Computed values

Within optB88-vdW, tetragonal BaSnO2 [P4mm] is found to have a VRH shear modulus G of 24.63 GPa, a VRH Young's modulus of 63.93 GPa, an elastic tensor component C11 of 96.96 GPa, an elastic tensor component C12 of 69.81 GPa and an elastic tensor component C13 of 41.86 GPa.
Within PET-MAD-S 1.6 (machine-learned potential), rhombohedral B6AlP7 [R3m] is found to have a VRH shear modulus G of 118.1 GPa, a VRH Young's modulus of 280.7 GPa, an elastic tensor component C11 of 312.6 GPa, an elastic tensor component C12 of 56.41 GPa, an elastic tensor component C13 of 62.33 GPa and an elastic tensor component C33 of 370.2 GPa.
La3InC [Pm-3m] was studied in MACE-MPA-0 (machine-learned potential), where its VRH shear modulus G equals 28.99 GPa, its VRH Young's modulus equals 73.13 GPa, its elastic tensor component C11 equals 89.79 GPa, its elastic tensor component C12 equals 31.71 GPa, its elastic tensor component C44 equals 28.96 GPa and its ν (Hill average) equals 0.261.
Within MACE-MPA-0+D3(BJ) (machine-learned potential), tetragonal Sr2HfZrO6 [P4/m] is found to have a VRH shear modulus G of 95.34 GPa, a VRH Young's modulus of 237.1 GPa, an elastic tensor component C11 of 243.6 GPa, an elastic tensor component C12 of 89.63 GPa, an elastic tensor component C13 of 95.88 GPa and an elastic tensor component C33 of 357.4 GPa.
Within MACE-MPA-0 (machine-learned potential), trigonal Hg4SSeTe2 [P3m1] is found to have a VRH shear modulus G of 13.42 GPa, a VRH Young's modulus of 35.97 GPa, an elastic tensor component C11 of 57.96 GPa, an elastic tensor component C12 of 32.49 GPa, an elastic tensor component C13 of 23.91 GPa and an elastic tensor component C33 of 61.73 GPa.
Within PET-OMAD-S+D3(BJ) (machine-learned potential), 4H-SnS2 [P63mc] is found to have a VRH shear modulus G of 27.44 GPa, a VRH Young's modulus of 68.20 GPa and an energy difference ΔE with respect to the Fd-3m phase of -6.95 meV per atom.
fcc Cu was studied in CHGNet 0.3.0 (machine-learned potential), where its VRH shear modulus G equals 31.10 GPa, its VRH Young's modulus equals 87.96 GPa, its elastic tensor component C11 equals 188.8 GPa, its elastic tensor component C12 equals 161.9 GPa, its elastic tensor component C44 equals 53.96 GPa and its ν (Hill average) equals 0.414. Measurements on it find a shear modulus of 46 GPa (99.90% pure), a Young's modulus of 123 GPa (approximate value), a C11 of 168 GPa (fcc, single crystal), a C12 of 121.4 GPa (single crystal, 300 K), a C44 of 75.3 GPa (fcc, single crystal, 298 K) and a Poisson's ratio of 0.35 (fcc).
Within PET-OMAD-S (machine-learned potential), tetragonal ordered MgS0.6Se0.4 [I-4m2] is found to have a VRH shear modulus G of 14.96 GPa, a VRH Young's modulus of 40.92 GPa, an elastic tensor component C11 of 77.05 GPa, an elastic tensor component C12 of 32.35 GPa, an elastic tensor component C13 of 45.92 GPa and an elastic tensor component C33 of 62.04 GPa.
trigonal MgHg2SeTe2 [P3m1] was studied in r2SCAN, where its VRH shear modulus G equals 13.20 GPa, its VRH Young's modulus equals 35.82 GPa, its elastic tensor component C11 equals 63.43 GPa, its elastic tensor component C12 equals 33.64 GPa, its elastic tensor component C13 equals 28.39 GPa and its elastic tensor component C33 equals 67.61 GPa.
orthorhombic TiSiC2 [Ima2] was studied in PET-OMAD-S (machine-learned potential), where its VRH shear modulus G equals 69.78 GPa, its VRH Young's modulus equals 185.6 GPa, its highest zone-center phonon frequency of the computed cell equals 750.3 1/cm and its energy per atom referenced to the R3m atomic arrangement equals 14.67 meV per atom.
Within PET-MAD-S 1.6 (machine-learned potential), hexagonal AlN [P6_3/mmc] is found to have a VRH shear modulus G of 189.4 GPa, a VRH Young's modulus of 452.9 GPa, an energy relative to zinc blende of 296.1 meV per atom, a ν (Hill average) of 0.196, a polycrystalline longitudinal sound velocity of 11.10 km s⁻¹ and a S-wave velocity of the polycrystalline material of 6.828 km s⁻¹. Measurements on AlN (P63mc) find a shear modulus of 127 GPa (typical polycrystalline ceramic, density 3.23 g/cm3) and a longitudinal speed of sound of 10.79 km/s (ceramic, average over several tests, plate impact tests). Measurements on AlN (phase not stated) find a Young's modulus of 320 GPa (298 K, sintered engineering ceramic, bending). Measurements on AlN (wurtzite, P63mc) find a Poisson's ratio of 0.239 and a transverse speed of sound of 6333 m/s.
face-centered cubic Pd was studied in GFN1-xTB (tight binding), where its VRH shear modulus G equals 12.65 GPa, its VRH Young's modulus equals 36.92 GPa, its elastic tensor component C11 equals 154.9 GPa, its elastic tensor component C12 equals 147.1 GPa and its elastic tensor component C44 equals 26.31 GPa. Measurements on it find a shear modulus of 46.15 GPa (cubic, 298 K), a Young's modulus of 121 GPa (fcc, 293 K, dynamic), a C11 of 222.13 GPa (single crystal, 293 K, ultrasonic), a C12 of 177.1 GPa (single crystal, 293 K, ultrasonic) and a C44 of 71.7 GPa (single crystal).
Fe3Co2Mn [Cmmm] was studied in PET-OMat-S (machine-learned potential), where its VRH shear modulus G equals 89.99 GPa and its VRH Young's modulus equals 233.6 GPa.
Within SevenNet-l3i5 (machine-learned potential), LiCdO2 [R-3m] is found to have a VRH shear modulus G of 23.55 GPa, a VRH Young's modulus of 63.85 GPa, an elastic tensor component C11 of 129.8 GPa, an elastic tensor component C12 of 64.59 GPa, an elastic tensor component C13 of 49.55 GPa and an elastic tensor component C33 of 92.05 GPa.
trigonal Pb2Si6CGe7 [P3m1] was studied in PET-OMat-S (machine-learned potential), where its VRH shear modulus G equals 22.40 GPa, its VRH Young's modulus equals 59.90 GPa, its elastic tensor component C11 equals 92.42 GPa, its elastic tensor component C12 equals 45.29 GPa, its elastic tensor component C13 equals 46.36 GPa and its elastic tensor component C33 equals 90.64 GPa.
cubic TiF2 [Fm-3m] was studied in SevenNet-l3i5 (machine-learned potential), where its VRH shear modulus G equals 40.51 GPa, its VRH Young's modulus equals 110.0 GPa, its ν (Hill average) equals 0.358, its polycrystalline longitudinal sound velocity equals 6.690 km s⁻¹, its S-wave velocity of the polycrystalline material equals 3.150 km s⁻¹ and its θ_D from elastic constants equals 465.7 K.